{"compound": "Sn2Si5C", "space_group": "Cmm2", "method": "DFT (PBEsol)", "ΔEf [eV/atom]": 0.34}
{"compound": "TaAuAl", "space_group": "I4mm", "method": "DFT (PBEsol)", "ΔEf [eV/atom]": -0.26}
{"compound": "ordered AlAs0.5Sb0.5", "space_group": "P4/nmm", "method": "DFT (PBEsol)", "ΔEf [eV/atom]": 0.02}
{"compound": "Pb2Zn2S3Se", "space_group": "R-3m", "method": "DFT-LDA", "ΔEf [eV/atom]": -0.53}
{"compound": "Hf2AuCu", "space_group": "P4/mmm", "method": "DFT (PBEsol)", "ΔEf [eV/atom]": -0.28}
{"compound": "NaZnAs", "space_group": "P63/mmc", "method": "PET-OMAD-S (machine-learned potential)", "ΔEf [eV/atom]": -0.38}
{"compound": "ZnCdSn2P3As", "space_group": "P1", "method": "r2SCAN meta-GGA", "ΔEf [eV/atom]": -0.22}
{"compound": "Ti3In5", "space_group": "Pmmm", "method": "MACE-MPA-0 (machine-learned potential)", "ΔEf [eV/atom]": -0.08}
{"compound": "CaMgRh2N2", "space_group": "P4/mmm", "method": "WC", "ΔEf [eV/atom]": -0.63}
{"compound": "TiTa2W3N6", "space_group": "P3m1", "method": "DFT-LDA", "remark": "doubtful: it includes the strain energy of another functional's geometry", "ΔEf [eV/atom]": -1.13}
{"compound": "Lu3SeP2", "space_group": "Immm", "method": "mBEEF", "ΔEf [eV/atom]": -1.75}
{"compound": "Na2MoBr6", "space_group": "R-3", "method": "rVV10", "ΔEf [eV/atom]": -1.26}
{"compound": "CdSn3O4", "space_group": "Pmm2", "method": "DFT-LDA", "ΔEf [eV/atom]": -1.24}
{"compound": "InGa5P5As", "space_group": "P3m1", "method": "DFT (PBEsol)", "ΔEf [eV/atom]": -0.34}
{"compound": "CuTlSe2", "space_group": "I-42d", "method": "DFT (PBEsol)", "ΔEf [eV/atom]": -0.21, "measured": "formation enthalpy -98 kJ/mol (at 298 K, by electromotive force measurements)"}
{"compound": "K2CdSnO4", "space_group": "I-4", "method": "MACE-MPA-0 (machine-learned potential)", "remark": "doubtful: it relaxed to a cell whose proportions differ from the given one's by over 8%", "ΔEf [eV/atom]": -1.59}